First-principles data

With r2SCAN, we obtain for the (100) surface of PdNiSi2 (Pmn21) (6.8 Å film) a work function Φ of 4.67 eV.

With PBEsol, we obtain for the LiCuS2 (100) surface (Pnnm, No. 58) (8.8 Å thick film) an average nearest-neighbor distance of 2.286 Å, an extent of the slab's atomic coordinates along the surface normal of 8.042 Å and a separation of the closest pair of atoms of 2.209 Å.

Calculations on the ordered In0.8Ga0.2As0.4Sb0.6 (010) surface (Cm, No. 8) (6.7 Å thick film) with PBEsol yield an IP of 4.72 eV.

With PBEsol, we obtain for RuCoAl2 (I4/mmm, No. 139) an a-axis length of 4.103 Å and a cell parameter along the c axis of 11.68 Å.

With PET-OMat-S (machine-learned potential), we obtain for RuTe2 (Pa-3, No. 205) an E_f of -0.32 eV per atom. Experiment gives it a formation enthalpy of -0.4184 eV/atom (powder, 298.15 K, Knudsen effusion mass spectrometry at 860-1030 K).

With PBE, we obtain for InAsS4 (P2/m, No. 10) (remark: doubtful) a near-Fermi-level density of states (DOS, window half-width ≈ 0.2 eV) of 0.264 states/eV per atom.

With PBE, we obtain for Y2ScGaAlN5 (Cm, No. 8) a hole effective mass (harmonic mean over directions) of 0.490 mₑ.

Calculations on a 2D form of H3OCl with PW91 yield a computed max. energy gap near EF of 5.851 eV and a computed gap between the highest occupied and lowest unoccupied levels of 5.851 eV.

Calculations on ordered In2.5Al0.5BP4 (Pm, No. 6) with GFN1-xTB (tight binding) yield a V/N of 21.9 Å³/atom.

Calculations on a neutral oxygen vacancy defect (Vac_O) (site 5 of 6) in ordered Mg0.5Zn0.5O (P3m1, No. 156) (48-atom supercell) with PBEsol yield an average outward displacement of the defect's nearest neighbors of -0.191 Å and a maximum host-atom displacement Δr_max of 0.304 Å.

With LDA, we obtain for a neutral interstitial oxygen atom (O_i) in w-AlN (N-rich limit, 36-atom supercell) (remark: doubtful: it includes the strain energy of another functional's geometry) a defect formation energy of 0.45 eV.

Calculations on a 2D form of NbSTe (R3m, No. 160) (thickness 1 layer) with vdW-DF-C09 yield a cleavage energy Ecl of 0.54 J m⁻².

Calculations on a neutral Te vacancy in In4TeSe2S (R3m) (32-atom cell, from the pure elements) with PBE+D3(BJ) yield a defect formation energy of 1.49 eV.

With PBEsol, we obtain for the Cu2MnSn (100) surface (Ama2, No. 40) (8.5 Å thick film) (remark: not the ground state) a surface energy of 1.18 J m⁻².

With PBE, we obtain for the fcc Sc (111) surface (5.4 Å thick film) a surface energy of 1.13 J m⁻².

With HSE06@PBE, we obtain for the zinc-blende CdSe (110) surface (F-43m, No. 216) (6.6 Å thick film) a computed band gap of 2.23 eV. In experiments on bulk CdSe (zincblende, F-43m), the band gap is 1.7 eV (300 K).

With r2SCAN, we obtain for the (10-10) surface of wurtzite MgTe (P63mc) (7.9 Å film) an average nearest-neighbor distance of 2.717 Å, an extent of the slab's atomic coordinates along the surface normal of 5.777 Å and a separation of the closest pair of atoms of 2.673 Å.

With PBEsol, we obtain for a bismuth dopant on an indium site (Bi_In) (site 3 of 3) in In3GaAl2As6 (P3m1, No. 156) (1 out of 9) a computed gap between the highest occupied and lowest unoccupied levels of 0.000 eV.

With PET-OMat-S (machine-learned potential), we obtain for Cu6GaSn (P-6m2) a bulk elastic modulus of 113 GPa.

Calculations on α-Ti (P6_3/mmc, No. 194) with PW91 yield a computed band gap of 0.00 eV. Measurements on it find a band gap of 0 eV (a metal, no gap).

Calculations on ordered Mg0.75Zn0.25O (Cmmm, No. 65) with PBEsol yield a static dielectric constant κ of 12.7.

Calculations on the La2YScO6 (010) surface (Cm, No. 8) (3.7 Å thick film) with LDA yield an average nearest-neighbor distance of 2.093 Å, an extent of the slab's atomic coordinates along the surface normal of 3.344 Å and a separation of the closest pair of atoms of 1.923 Å.

With PBE, we obtain for body-centered cubic Li a near-Fermi-level density of states (DOS, window half-width ≈ 0.4 eV) of 0.475 states/eV per atom.

With PBE, we obtain for YNbO4 (P2/c) a hole effective mass (harmonic mean over directions) of 1.780 mₑ.

With LDA, we obtain for the (010) surface of Ga2AlP3 (Imm2) (17.5 Å film) (remark: doubtful: it includes the strain energy of another functional's geometry) a surface energy of 0.96 J m⁻².

Calculations on a mercury dopant on a silver site (Hg_Ag) (next to 3 Br and 3 Cl) in Ag3ClBr2 (P-3m1, No. 164) (1 out of 12) with PBE yield an a-axis length of 4.110 Å, a cell parameter along the c axis of 10.01 Å, a ⟨d⟩ from the doped site to its 6 NNs of 3.028 Å and a per-atom volume change ΔV/V0 of 1.823 %.

With RPBE, we obtain for a cadmium dopant on a gallium site (Cd_Ga) in ScCu2GaO4 (P-3m1, No. 164) (1 out of 4) a computed max. energy gap near EF of 1.423 eV and a computed gap between the highest occupied and lowest unoccupied levels of 0.000 eV.

Calculations on L10 FeNi (P4/mmm, No. 123) with PBE yield a V/N of 11.5 Å³/atom. Experimentally, FeNi (P4/mmm) has a volume of 11.49 Å³/atom (diffraction).

Calculations on the AgAuSn (100) surface (I4mm, No. 107) (5.5 Å thick film) with revPBE (remark: doubtful) yield a near-Fermi-level density of states (DOS, window half-width ≈ 0.2 eV) of 0.359 states/eV per atom.

Calculations on Mg2BiVO6 (Pnma, No. 62) with PBE yield an a-axis length of 12.42 Å, a cell parameter along the b axis of 5.508 Å and a cell parameter along the c axis of 7.991 Å.

Calculations on the (010) surface of cotunnite-type CaH2 (Pnma) (5.3 Å film) with PBEsol yield an electron affinity of 1.17 eV.

Calculations on half-Heusler HfNiSi with PBEsol yield a computed band gap of 0.71 eV.